DFT results

| compound | space group | measured | method | computed band gap [eV] |
|---|---|---|---|---|
| Ni2LiH3 | P3112, trigonal | - | r²SCAN | 0.00 |
| Y2SiCl2 | R-3m, rhombohedral | - | r²SCAN+rVV10 | 0.11 |
| FeAsSe | P212121, orthorhombic | FeAsSe (arsenopyrite type, P21/c): band gap = 0.6 eV (ceramic, thermal gap, from resistivity at 600-900 K, resistivity vs temperature) | r²SCAN | 0.00 |
| CrKRbO4 | P3m1, trigonal | - | HSE | 4.60 |
| TcRb2F6 | P-3m1, trigonal | - | r²SCAN | 2.85 |
| O3-CrNaO2 | R-3m, rhombohedral | - | HSE | 4.92 |
| Cs2CuAlF6 | P4/mmm | - | r²SCAN | 2.36 |
| Sn2P2S6 | P1, triclinic | - | HSE | 2.79 |
| Ba2OSe | R-3m, rhombohedral | - | HSE | 2.64 |
| Mg3Sc | Fm-3m, cubic | - | r²SCAN | 0.00 |
| Cr4FeNiS8 | P2/m, monoclinic | - | r²SCAN | 0.54 |
| AgNa2Cl3 | I4/mmm, tetragonal | - | HSE | 3.48 |
| Fe3Ca2Sb2O12 | C2/m, monoclinic | - | r²SCAN+U | 0.81 |
| Mn2VSn | Fm-3m | - | r²SCAN | 0.00 |
| Na-ordered P2-NaCo2O4 | Pmmn | - | r²SCAN+U | 1.32 |
| BaCu2S2 | C2/m | BaCu2S2 (α, Pnma): band gap = 2.3 eV | HSE | 1.56 |
| BaCa(CO3)2 | P-1 | - | r²SCAN | 5.45 |
| BeMg2Se3 | Cmc21, orthorhombic | - | r²SCAN+rVV10 | 3.60 |
| WAsOF7 | P1, triclinic | - | r²SCAN+D4 | 4.68 |
| Zn2CaP2 | P-3m1, trigonal | - | HSE | 1.55 |
| NaGeCl3 | R3c | - | HSE | 3.24 |
| Sr2Sb2O2Se3 | C2/m, monoclinic | Sr2Sb2O2Se3 (P21/c): band gap = 1.72 eV (powder, diffuse reflectance) | HSE | 1.16 |
| Ac4Te5S | P21/m, monoclinic | - | r²SCAN+rVV10 | 0.82 |
| Lu2NbO6H | P1, triclinic | - | HSE | 5.36 |